DFT (PBEsol) run on MgLu2S4 thiospinel finished: average volume per atom = 23 Å3/atom [measured: volume = 23.44 Å³/atom (diffraction)]
DFT-LDA run on CGe2Si5 in #160 finished: average volume per atom = 18 Å3/atom
PET-OMAD-S+D3(BJ) (machine-learned potential) run on GeSi2C3 in #156 finished: average volume per atom = 11 Å3/atom
CHGNet 0.3.0 (machine-learned potential) run on SrPbTi2O6 in #25, -2.25% biaxial strain parallel to (010) finished: average volume per atom = 13 Å3/atom
MACE-MPA-0+D3(BJ) (machine-learned potential) run on spinel trisilicon tetranitride finished: average volume per atom = 8 Å3/atom [measured: Si3N4 (P63/m): volume = 10.42 Å³/atom (diffraction)]
PBE+U run on Ba2GdBiO6 in #225 finished: average volume per atom = 17 Å3/atom
DFT (PBE) run on zinc-blende gallium mononitride in #216 finished: average volume per atom = 12 Å3/atom [measured: GaN (P63mc): volume = 11.52 Å³/atom (diffraction)]
DFT (PBE) run on ScHf3Al12 in #99, -1% uniaxial deformation along [001] finished: average volume per atom = 17 Å3/atom
DFT (PBEsol) run on NbSnO4 in #65, under 3 GPa finished: average volume per atom = 12 Å3/atom
DFT (PBEsol) run on SnZnGe2N4 in #8 finished: average volume per atom = 13 Å3/atom
PET-OMAD-S+D3(BJ) (machine-learned potential) run on BAl7N8 in Pm finished: average volume per atom = 10 Å3/atom
MACE-MPA-0 (machine-learned potential) run on Pb2TiSnO6 in Pmm2 finished: average volume per atom = 14 Å3/atom
DFT (PBEsol) run on hexagonal close-packed zinc metal finished: average volume per atom = 14 Å3/atom [measured: volume = 15.21 Å³/atom (diffraction)]
DFT (PBE) run on NiAs-type molybdenum mononitride in #194, -2.25% biaxial strain parallel to (11-20) finished: average volume per atom = 10 Å3/atom [measured: unstrained MoN (P63mc): volume = 10.01 Å³/atom (diffraction)]
PET-OMat-S+D3(BJ) (machine-learned potential) run on beta-Ge3N4 in P63/m, +1.6% uniaxial strain along [0001] finished: average volume per atom = 13 Å3/atom
SevenNet-0 (machine-learned potential) run on BaSrO2 in #166, P2/m-ordered finished: average volume per atom = 20 Å3/atom